Calculated properties

Task: estimate the DFT-r2SCAN result for Mn2SiO5(22-1) in C2/c, #15.
Answer: E_surf 1.23 J/m2

Task: estimate the r2SCAN+rVV10 result for WNbS4 in Pm, #6.
Answer: magnetization M 0.00 μB/atom

Task: estimate the rev-vdW-DF2 result for monoclinic arsenic telluride.
Answer: average volume per atom 28.9 Å^3/atom
In experiments on it, the volume is 28.47 Å³/atom (diffraction).

Q: What does DFT-r2SCAN give for Co3Ge in Cmcm, #63?
A: The maximum local magnetic moment is 1.98 μ_B, the μ_0M_s is 1.08 T, the Fermi-level spin polarization magnitude is 33 % and the ferromagnetic stabilization energy relative to the lowest competing magnetic order is 40 meV per magnetic atom.

Task: estimate the r2SCAN+rVV10 result for Bi5In2Ni3 in I4/mmm, #139.
Answer: volumetric mass density 10.57 g cm⁻³, energy relative to the most stable decomposition products 222 meV atom⁻¹, cohesion energy 3.14 eV per atom and electronic DOS g(EF) 0.40 per eV per atom

Q: What does DFT-r2SCAN give for Ru2AgGe in P1?
A: The volumetric mass density is 10.61 g cm⁻³, the energy relative to the most stable decomposition products is 73 meV atom⁻¹, the cohesion energy is 4.90 eV per atom and the electronic DOS g(EF) is 0.49 per eV per atom.

Task: estimate the DFT-r2SCAN result for Mg2Nb3W5 in Cmcm.
Answer: magnetization M 0.00 μB/atom

Task: estimate the DFT-r2SCAN result for GaZnMn4 in P3m1, #156.
Answer: volumetric mass density 6.80 g cm⁻³, energy relative to the most stable decomposition products 34 meV atom⁻¹, cohesion energy 2.99 eV per atom and electronic DOS g(EF) 0.50 per eV per atom

Q: What does DFT-r2SCAN give for Mn3B4(150) in Immm, #71?
A: The E_surf is 2.49 J/m2.

Task: estimate the r2SCAN+U result for Cr5La5O14 in C2/c, #15.
Answer: volumetric mass density 6.67 g cm⁻³ and energy relative to the most stable decomposition products 46 meV atom⁻¹

Task: estimate the r2SCAN+rVV10 result for SnMgSe in P4/nmm, #129.
Answer: average volume per atom 22.7 Å^3/atom

Q: What does r2SCAN+U give for RbTlFeCrVO9P in C2/m, #12?
A: The calculated minimum direct energy gap is 1.74 eV.

Task: estimate the DFT-HSE06 result for Fe2Ti2O7 in Cm.
Answer: E_f -2.44 eV per atom

Task: estimate the DFT-r2SCAN result for Al3NiSiN5 in P-42_1m, #113.
Answer: average volume per atom 10.0 Å^3/atom

Task: estimate the r2SCAN+U result for LaNi2O3(NO2) in I-42m.
Answer: maximum local magnetic moment 1.63 μ_B, μ_0M_s 0.00 T and ferromagnetic stabilization energy relative to the lowest competing magnetic order -61 meV per magnetic atom

Task: estimate the DFT-r2SCAN result for antimony tetroxide (SbO2) in Cc, #9.
Answer: magnetization M 0.00 μB/atom